Simulation summary

- GeS2 in I-42d: GGA-PBEsol atomic volume 23.3 Å³ per atom [experiment: volume = 22.88 Å³/atom (diffraction)]
- Ni2AuSn2 in P3m1, at 6 GPa: r2SCAN meta-GGA atomic volume 16.2 Å³ per atom
- Pt2Pd2Cd in Immm: r2SCAN+D3(BJ) atomic volume 15.5 Å³ per atom
- Ge2 Pd1 Ru1 in #123: DFT-LDA atomic volume 14.1 Å³ per atom
- Br5 Ga1 Na4 in #87: r2SCAN meta-GGA atomic volume 27.4 Å³ per atom
- Cs1 Nd1 Se2 in #166: r2SCAN0 atomic volume 34.6 Å³ per atom
- Nb3 Pd2 in #139, (001) in-plane biaxial strain of -3%: r2SCAN meta-GGA atomic volume 15.9 Å³ per atom
- Mn3 Si1 V2 in #166: r2SCAN meta-GGA (remark: doubtful) atomic volume 12.9 Å³ per atom
- Al1 Lu1 in #221: HSE06 hybrid DFT atomic volume 21.7 Å³ per atom
- Hf2ZrCN2 in Fmmm: GGA-PBEsol atomic volume 11.8 Å³ per atom
- ordered Zn$_{0.5}$Cd$_{0.5}$GeAs$_2$ in #82: r2SCAN meta-GGA atomic volume 23.9 Å³ per atom
- C7 Hf5 Ti2 in #160: r2SCAN meta-GGA atomic volume 15.0 Å³ per atom